C40 titanium disilicide in P6222 by MACE-MPA-0 (machine-learned potential) → elastic tensor component C44 109.3 GPa, Poisson's ratio (Voigt–Reuss–Hill average) 0.221, aggregate compressional wave velocity VP 8.846 km/s, vt (polycrystal) 5.293 km/s, ΘD (elastic) 724.9 K; vs observed: TiSi2 (Fddd): Poisson's ratio 0.24, longitudinal speed of sound 8.63 km/s (at room temperature, from the elastic constants, on a single crystal), transverse speed of sound 5.345 km/s (single crystal, Hill average of Nakamura's measured single-crystal elastic constants), Debye temperature 662 K (single crystal, calorimetric, T^3 term of the specific heat)
tetragonal SrCaVO4 (strontium calcium vanadium oxide) in I4mm by CHGNet 0.3.0 (machine-learned potential) → elastic tensor component C44 40.41 GPa, Poisson's ratio (Voigt–Reuss–Hill average) 0.346, aggregate compressional wave velocity VP 5.971 km/s, vt (polycrystal) 2.898 km/s, ΘD (elastic) 411.3 K
trigonal In2AlP2As in P3m1, lattice parameters set to Ga2AlP2As values by PET-MAD-S 1.6 (machine-learned potential) → elastic tensor component C44 25.49 GPa
rhombohedral Lu3InGaN5 (lutetium indium gallium nitride) in R3m by SevenNet-l3i5 (machine-learned potential) → elastic tensor component C44 77.75 GPa, Poisson's ratio (Voigt–Reuss–Hill average) 0.314, aggregate compressional wave velocity VP 5.403 km/s, vt (polycrystal) 2.812 km/s, ΘD (elastic) 403.0 K
In4AsSb3 in P-4m2 by DFT-r2SCAN → elastic tensor component C44 30.48 GPa, Poisson's ratio (Voigt–Reuss–Hill average) 0.300, empirical Vickers hardness estimate 3.534 GPa, aggregate compressional wave velocity VP 3.835 km/s, vt (polycrystal) 2.049 km/s, ΘD (elastic) 211.4 K
rhombohedral ScTaC2 (scandium tantalum carbide) in R-3m by PET-OMAD-S (machine-learned potential) → elastic tensor component C44 179.8 GPa
trigonal Sn3Ge3Si2 in P3m1 by DFT (LDA) (remark: doubtful) → elastic tensor component C44 33.27 GPa, Poisson's ratio (Voigt–Reuss–Hill average) 0.247, empirical Vickers hardness estimate 5.470 GPa, aggregate compressional wave velocity VP 4.548 km/s, vt (polycrystal) 2.637 km/s, ΘD (elastic) 297.5 K
gallium nitride by PW91 → elastic tensor component C44 85.76 GPa, Poisson's ratio (Voigt–Reuss–Hill average) 0.272, empirical Vickers hardness estimate 15.03 GPa, aggregate compressional wave velocity VP 7.439 km/s, vt (polycrystal) 4.164 km/s, ΘD (elastic) 600.9 K; vs observed: C44 105 GPa (single crystal, 300 K), Poisson's ratio 0.183 (298 K), Knoop hardness 10.8 GPa (wurtzite, 300 K), longitudinal speed of sound 7.8 km/s (from the single-crystal elastic constants), transverse speed of sound 4.444 km/s (single crystal, average of measured single-crystal elastic constants), Debye temperature 636 K (wurtzite, 0 K, from elastic constants, derived from measured elastic constants)
rhombohedral Bi3SbSe6 in R-3m by MACE-MPA-0+D3(BJ) (machine-learned potential) → elastic tensor component C44 17.61 GPa
trigonal In2AlSbAs2 in P3m1 by MACE-MPA-0 (machine-learned potential) → elastic tensor component C44 16.42 GPa
hexagonal NbCo6Ge3Si3 in P6mm by MACE-MPA-0 (machine-learned potential) → elastic tensor component C44 67.80 GPa
L12 Pt3Sn in Pm-3m by DFT-PBEsol → elastic tensor component C44 79.35 GPa, Poisson's ratio (Voigt–Reuss–Hill average) 0.364, aggregate compressional wave velocity VP 4.224 km/s, vt (polycrystal) 1.955 km/s, ΘD (elastic) 259.8 K